Simulation summary

When MnB (Pnma) is measured, the net moment is 0.92 μB/atom (at 10 K, by vibrating-sample magnetometry, on a single crystal).
Q: What does LDA give for FeB-type MnB (under an applied pressure of 1.5 GPa)?
A: The magnetization M is 0.93 μB per atom.

Task: estimate the PBEsol result for MgCoO3 in Pm-3m (remark: doubtful).
Answer: magnetization M 0.48 μB per atom

Task: estimate the AM05 result for NiCoAl5 in R3m.
Answer: magnetization M 0.07 μB per atom

Q: What does MS2 give for MnPd2Cu in Fm-3m?
A: The magnetization M is 1.14 μB per atom.

Task: estimate the PBE result for tau-boride Zr2Ni21B6.
Answer: magnetization M 0.00 μB per atom

Task: estimate the PBEsol result for Ag3CuCo2Sn2 in Amm2 ([100] axis strained uniaxially by +3%).
Answer: magnetization M 0.31 μB per atom

Q: What does r2SCAN give for Ta3VO8 in P2/m (+2% biaxial strain in the (001) plane, other dimensions held)?
A: The magnetization M is 0.28 μB per atom.

Experimentally, unstrained Fe3RhN (Pm-3m) has a net moment of 1.66 μB/atom (from the saturation magnetisation).
Q: What does PBE give for Fe3RhN in Pm-3m (-0.8% biaxial strain in the (111) plane)?
A: The magnetization M is 1.39 μB per atom.

Task: estimate the PBE+U result for MgMn3Zn4O8 in Cm.
Answer: magnetization M 0.31 μB per atom

Task: estimate the SCAN result for Ti2NbVS8 in Pmmm (under +1.5% shear between [010] and [100]).
Answer: magnetization M 0.13 μB per atom

Task: estimate the r2SCAN result for Cu2FeSnS4 in Fmm2 ([100] axis strained uniaxially by +1.5%).
Answer: magnetization M 0.00 μB per atom

Task: estimate the PBEsol result for MoFe2Al in Fm-3m (in the CrFe2Al lattice).
Answer: magnetization M 0.17 μB per atom

Q: What does r2SCAN+rVV10 give for Sr2MnO4 in I4/mmm (at 6 GPa)?
A: The magnetization M is 0.43 μB per atom.

Task: estimate the PBE result for NiMo in Pm-3m (on the lattice of NiFe).
Answer: magnetization M 0.00 μB per atom

Task: estimate the PBE+D3(BJ) result for VCl2 in C2/m (under +3% shear between [010] and [001]).
Answer: magnetization M 0.00 μB per atom

Task: estimate the PBE result for Co3NiTi4 in Im-3m.
Answer: magnetization M 0.27 μB per atom

Task: estimate the WC result for MnCoPt3Pd3 in P-4m2.
Answer: magnetization M 0.96 μB per atom

Q: What does PBE give for Sr2GaMnO5F in Pmmm (remark: not the ground state)?
A: The magnetization M is 0.30 μB per atom.

Task: estimate the r2SCAN result for Ti2NbWCo8 in Pmm2 (+2% (010) biaxial strain).
Answer: magnetization M 0.96 μB per atom

Task: estimate the PW91 result for Ba2RuNbO6 in P4/mmm.
Answer: magnetization M 0.14 μB per atom

Task: estimate the rev-vdW-DF2 result for kappa-Fe3AlC.
Answer: magnetization M 0.60 μB per atom

Q: What does LDA give for RbCuAlN2 in P-4m2 (+0.5% (001) biaxial strain)?
A: The magnetization M is 0.00 μB per atom.

Task: estimate the PBE result for Fe3Co2Ni7 in Pmmm ((001) plane strained biaxially by -3%, remaining dimensions unchanged).
Answer: magnetization M 1.28 μB per atom

Q: What does PBEsol give for CoCrO4 in Pnma (under +4.5% shear between [001] and [100])?
A: The magnetization M is 0.13 μB per atom.